Calculated properties

Mo2TeS3, sheet by DFT-PBEsol → formation enthalpy -0.79 eV atom⁻¹
MgZnF4 [No. 65], (100) slab, film thickness 6.7 Å by DFT-PBE → average nearest-neighbor distance ⟨d_NN⟩ 1.977 Å, geometric slab thickness excluding atomic radii 6.178 Å, closest atom–atom distance 1.909 Å
α-Na2MgPb, neutral lead-site vacancy (VPb), 32-atom cell, chemical potentials of the pure elements by DFT-PBE → ΔE_f 1.95 eV
HfSnO4 [No. 115] by DFT (r2SCAN) → cell parameter a 3.560 Å, c-axis lattice parameter 5.324 Å
chalcopyrite CdGeAs2 [I-42d], (110) surface, 16.8 Å film by DFT (r2SCAN) → VBM depth below vacuum 5.19 eV
tetragonal WSi2 [I4/mmm], (100) surface, 8.1 Å film by DFT-PBE → N(E) within ~0.2 eV of E_F 0.583 states/eV per atom
In2AlAs3 [No. 44], (010) slab, film thickness 12.6 Å by HSE06@PBE → calculated smallest valence-to-conduction band gap at the same k-point 1.575 eV
ZrSiO4 [I41/amd], (110) surface, 9.3 Å film by DFT (LDA) → CBM depth below vacuum 3.72 eV
Mg2SnSiN4 [No. 82], aluminum on the tin site (AlSn), on 1 of 4 sublattice sites by DFT-PBE → cell parameter a 4.721 Å, c-axis lattice parameter 8.771 Å, avg. dopant–NN distance (4 neighbors) 1.918 Å, relative variation of the volume per atom -2.066 %
Si2CGe [No. 156] by DFT (LDA) (remark: doubtful) → N(E) within ~0.4 eV of E_F 0.147 states/eV per atom
WMoO6 [No. 38] by DFT (LDA) → volume per atom 11.9 Å³ per atom
W4Se5Te3 [No. 156], iodine on the selenium site (ISe) (site 3 of 5), with 20% iodine by PBE+D3(BJ) (remark: doubtful) → net spin magnetization integrated over the cell 0.110 μ_B, largest atomic spin magnetic moment 0.070 μ_B
Re2S3Se [No. 6], phosphorus on the selenium site (PSe), on 1 of 4 sublattice sites by DFT (LDA) → N(E) within ~0.4 eV of E_F 0.308 states/eV per atom
Ge3Si3N8 [R3], neutral Si vacancy, 28-atom cell by DFT-PBE → average outward relaxation of the first-neighbor shell around the defect 0.171 Å, largest host-atom relaxation distance 0.302 Å
ScGa2In3N6 [No. 12] by LAK (remark: doubtful: it includes the strain energy of another functional's geometry) → ΔE_mix vs. R-3m ScInN2 and R-3m GaInN2 9.904 meV atom⁻¹
NbW [Cmmm], (100) surface, 9.6 Å film by DFT-PBE → N(E) within ~0.2 eV of E_F 1.230 states/eV per atom
Bi8TeSe3 [P3m1], Sb substituting for Bi (site 6 of 8), 1 in 32 by r²SCAN+D3(BJ)-ATM → N(E) within ~0.4 eV of E_F 0.410 states/eV per atom
ZnTe [No. 216], (110) slab, film thickness 10.7 Å by PW91 → VBM depth below vacuum 5.17 eV [experiment: ionisation energy = 5.76 eV ((110) face)]
TiRuO4 [No. 65], (100) slab, film thickness 9.7 Å by DFT-PBEsol → work function Φ 5.80 eV
CoNiAs2 [Pnnm], (001) surface, 7.2 Å film by PET-OMat-S (machine-learned potential) → surface energy γ 1.03 J/m^2
SnGe2SiO8 [No. 35], bismuth on the germanium site (BiGe) (site 1 of 2), on 1 of 4 sublattice sites by DFT (LDA) (remark: doubtful) → net spin magnetization integrated over the cell 0.000 μ_B, largest atomic spin magnetic moment 0.000 μ_B
GaP [C2/m] by DFT (r2SCAN) → volume per atom 20.4 Å³ per atom [experiment: GaP (F-43m): volume = 20.24 Å³/atom (diffraction)]
L11 CoPt, (11-20) slab, film thickness 6.7 Å by CHGNet 0.3.0 (machine-learned potential) → surface energy γ 1.36 J/m^2
Ga2SeS [No. 160] by DFT (LDA) → calculated smallest valence-to-conduction band gap at the same k-point 0.884 eV